Formula & Space group & Case & Method & Remark & Result & experimental value \\
\hline
(11-20) Al3Cu4 surface & R-3m & 4.0-Å-thick slab & RPBE & doubtful: it includes the strain energy of another functional's geometry & surface energy per unit area 1.23 J m-2 & - \\
ordered Ta0.5Nb0.5C & P-6m2 & - & GGA-PBEsol & doubtful: the k-mesh, or the interpolation on it, may be too coarse & DOS within ~0.4 eV of EF 0.389 states/eV per atom & - \\
HgMg3S2Te2 & P3m1 & (11-20) surface, 6.5 Å film & PET-OMat-S+D3(BJ) (machine-learned potential) & - & surface energy per unit area 0.43 J m-2 & - \\
GeBi2Te4 & R-3m & bromine on the tellurium site (3-fold site), site fraction 1/16 & SevenNet-0 (machine-learned potential) & doubtful: it includes the strain energy of another functional's geometry & energy of substitution -0.70 eV & - \\
Nb2SrBa3O9 & P-3m1 & lanthanum on the barium site (12-fold site), site fraction 1/6 & GGA-PBEsol & - & energy of substitution 0.32 eV & - \\
wurtzite BAs & P6_3mc & - & GGA-PBEsol & - & lattice constant a 3.359 Å; length of lattice vector c 5.561 Å; density ρ 5.239 g/cm^3; mean NN distance 2.062 Å; average distance between B and its 4 nearest neighbours 2.067 Å & BAs (F-43m): density 5.22 g/cm³ \\
Ba2OI2 & Ibam & - & MACE-MPA-0 (machine-learned potential) & - & cell volume per atom 37.3 Å³ per atom & - \\
Ge2BiSbTe5 & Cm & (010) surface, 9.1 Å film & GGA-PBE & - & WF 4.68 eV & - \\
zinc-blende HgSe & F-43m & - & WC & - & cell volume per atom 29.4 Å³ per atom & volume 28.15 Å³/atom (diffraction) \\
ordered In0.75Ga0.25Se & Pm & freestanding sheet, 2-layer & HSEsol & - & calculated energy gap 1.73 eV & - \\
ordered Al0.75Ga0.25P & P-43m & - & PET-MAD-S 1.6 (machine-learned potential) & - & cell volume per atom 20.5 Å³ per atom & - \\
WK2Br3Cl3 & Fmm2 & - & SevenNet-l3i5 (machine-learned potential) & - & cell volume per atom 31.1 Å³ per atom & - \\
zinc-blende GaP & F-43m & (110) surface, 5.8 Å film & PBE+SOC & - & EA 5.01 eV & electron affinity 3.45 eV (single crystal, (110) face, cleaved surface, approximate preliminary value, photoemission) \\
(11-20) ordered Cs0.5K0.5Br surface & R-3m & 9.9-Å-thick slab & SCAN & - & EA 1.29 eV & - \\
(100) InSc5N6 surface & C2/m & 6.8-Å-thick slab & rSCAN & - & EA 2.76 eV & - \\
(100) Co2Sb surface & P4/nmm & 3.7-Å-thick slab & LDA & - & DOS within ~0.2 eV of EF 1.254 states/eV per atom; spin polarisation near the Fermi level -65.47 %; maximum local spin moment 1.597 μB & - \\